Computed values

Formula	Symmetry	Case	Method	Remark	Result	measured
Ti₅Mn₃Dy₃Ca₅O₂₄	P1, no. 1	-	HSE06	4f levels left out	computed direct band gap 2.32 eV	-
AlRh₂Mg₃(110)	Fd3̄m, no. 227	-	r2SCAN	-	E_surf 1.5 J m-2	-
Ta₂Ca₄O₉(0001)	P3̄c1, no. 165	-	r2SCAN	-	E_vac − E_VBM (semilocal DFT) 3.89 eV; CBM depth below vacuum (semi-local functional) -1.20 eV	-
Co14Al	P42/mnm	-	r2SCAN	-	formation energy E_f of the most favorable swap defect between two different elements -0.31 eV	-
Zr₅Sb₄	P6₃/mcm, no. 193	-	r2SCAN+rVV10	-	E_form -0.8 eV per atom	-
KCs₂Sb₂Cl₉	P3̄m1, no. 164	-	HSE06	-	computed energy gap 2.9 eV	-
Zr₇Bi₁₆SiO₄₀	Cm, no. 8	-	r2SCAN	-	computed energy gap 2.0 eV	-
Sn₂Cd₂Sb₃P	C2, no. 5	-	HSE06	-	E_form -0.1 eV per atom	-
Co4Ni3	P63/m	interstitial F	r2SCAN	-	binding energy of an extra fluorine atom to the host lattice -0.74 eV; relaxation volume Ω_rel of an interstitial fluorine atom 16.6 Å3; Δμ_tot of the cell upon incorporation of a single F atom 1.42 μB	-
Zr₃O	P6₃22, no. 182	-	r2SCAN	-	volume 18 A^3/atom	Zr3O (R-3c): volume 17.83 Å³/atom (diffraction)
AlSbO3	R3m	(10-11) surface	r2SCAN	may be polar	E_surf 1.2 J m-2	-
Ta₄Cu₂O₁₁	C2/c, no. 15	compare: mixture	RPBE against the same mixture relaxed again	-	energy above the competing-phase mixture (RPBE) 37 meV per atom	-